Computed values

monoclinic chromium trichloride by LAK => net magnetic moment μ 0.8 μB/atom [measured: CrCl3 (rhombohedral low-temperature phase, R-3): saturation moment per atom = 0.75 μB (in a saturating field, 2 K, magnetization)]
barium nickel fluoride [#36] by PBE0 (remark: in its own antiferromagnetic order) => net magnetic moment μ 0.0 μB/atom
ferrous iodide [#164] by HSE06+D3 (remark: D3 may have made this false; in its own antiferromagnetic order) => net magnetic moment μ 0.0 μB/atom
UB4 [P4/mbm] by r²SCAN (remark: in its own antiferromagnetic order) => net magnetic moment μ 0.0 μB/atom